r2SCAN+rVV10 gives cubic copper(I) tetracyanoborate (P-43m) a calculated smallest direct band-gap energy Eg,dir of 3.61 eV.

r2SCAN+rVV10 predicts that tetragonal LiGaPo2 (I-42d) has a ρ of 6.34 g/cm^3, a formation energy with respect to competing phases of 18 meV/atom and a crystal binding energy relative to isolated atoms of 2.87 eV/atom.

HSE06 predicts that cubic Y2Pt2O7 (Fd-3m) has a calculated electronic band gap of 3.1 eV.

Boltzmann equation in the hybrid HSE06 predicts that monoclinic NbVO4 (C2/m) (temperature: 300) (remark: without scattering by spins) has an orientationally averaged κph at T = 300 K from the BTE with HSE06 force constants of 9.87 W/mK, a HSE06 Boltzmann-transport lattice thermal conductivity κl along the poorest-conducting direction at 300 K of 7.36 W/mK and a κph anisotropy ratio (max/min, 300 K, HSE06-BTE) of 1.83.

Monte Carlo on r2SCAN's valleys predicts that rhombohedral ScInS3 (R3c) (bands: r2scan, direction: fastest, kelvin: 300, field: 100, length: 50) has a peak electron drift velocity of 0.573 10⁷ cm/s, a field required for 90% of maximum electron velocity of 570 kV/cm, an electron drift velocity at 100 kV/cm of 0.16 10⁷ cm/s, an average electron energy at 100 kV/cm of 0.043 eV, a transient electron drift velocity averaged over the initial 50 nm at 100 kV/cm of 0.16 10⁷ cm/s and an electron drift mobility in the field direction from Monte Carlo simulation of 18 cm²/(V s).

G₀W₀@HSE06 with spin-orbit coupling predicts that Y2GeI2 (R-3m) has an E_inv (G0W0, negative for inverted bands) of 1.25 eV and an energy margin of the class assignment at the G0W0 level of 1.25 eV.

Measurements on Pt2Te3 (R-3m) find a volume of 23.54 Å³/atom (diffraction). LDA gives Pt2Te3 (R-3m) a V/N of 23 Å³/atom.

r2SCAN predicts that the (31-1) surface of Hf2NiGa3 (Cm) (no spin) has a surface formation energy of 1.7 J/m^2.